First-principles data

At the GGA-PBE level, trigonal Tl2SnF6 in P-3m1 shows a density of 6.492 g/cm³, a mean distance to the nearest neighbour of 2.227 Å, a lattice constant a of 6.177 Å, a lattice constant c of 4.966 Å and a mean distance from the Tl site to its 12 nearest neighbours of 3.122 Å. Experiment gives it a = 6.09, c = 4.878 Å (powder X-ray diffraction). According to GGA-PBE, trigonal ordered Cd0.5Zn0.5Se in P3m1 (+1% biaxial strain in the (0001) plane) has a volume of 26.8 Å³/atom. At the GGA-PBE level, PdRu3GeSi3 in Pm shows a calculated band gap of 0.00 eV. At the GGA-PBEsol level, hexagonal TiNbAlC in P-6m2 (+1% uniaxial strain along [0001]) shows a lattice constant a of 3.045 Å, a lattice constant c of 13.94 Å, a density of 5.334 g/cm³, a mean distance to the nearest neighbour of 2.308 Å, a shortest distance from Al to its first shell of neighbours of 2.877 Å and a longest distance from Al to its first shell of neighbours of 3.045 Å.